{"compound": "spinel CdGa2O4", "space_group": "Fd-3m", "method": "PBE", "calculated minimum direct band gap [eV]": 1.691, "experimental value": "band gap = 3.5 eV (powder, diffuse reflectance)"}
{"compound": "TiFeSb", "space_group": "F-43m", "method": "rSCAN", "remark": "doubtful", "formation energy [eV per atom]": -0.37}